We ran r²SCAN-L on VWNi8 (space group Pmmm) (1 + 1 superlattice) (remark: doubtful: the average over energy may be far from the value at the Fermi level itself, and can even change the other way) and found that its density of states within about 0.4 eV of the Fermi level is 1.403 states/eV per atom. We ran r2SCAN meta-GGA on Ag2AuSn (space group P3m1) and found that its volume is 19.6 Å³ per atom. We ran r²SCAN+SOC on CdY3Al2 (space group P4/mmm) and found that its density of states within about 0.4 eV of the Fermi level is 0.491 states/eV per atom. We ran DFT-LDA on AgF2 (space group Immm) and found that its volume is 13.0 Å³ per atom. Measurements on AgF2 (Pbca) find a volume of 13.80 Å³/atom (diffraction). When CuAgCd10 (space group P4/mmm) (1 + 1 superlattice) is calculated with EV93, the density of states within about 0.4 eV of the Fermi level is 0.358 states/eV per atom. When Ga2Al2PAs3 (space group Pmm2) is calculated with DFT (PBEsol), the hole mass (harmonic mean over directions) is 0.195 m_e. When D03 Fe3Ga is calculated with HSE06 hybrid DFT (remark: doubtful: the cells may be in different spin or electronic states, so their differences needn't come from the stated change), the density of states within about 0.4 eV of the Fermi level is 0.491 states/eV per atom, the spin polarisation near the Fermi level is -54.94 % and the largest spin moment on one atom is 3.054 μB. Experiment gives it an ordered moment of 2.5 μB (for Fe). When B1 InN is calculated with r2SCAN meta-GGA, the calculated band gap is 0.42 eV. When InN (phase not stated) is measured, the band gap is 0.7 eV (approximate, revised value).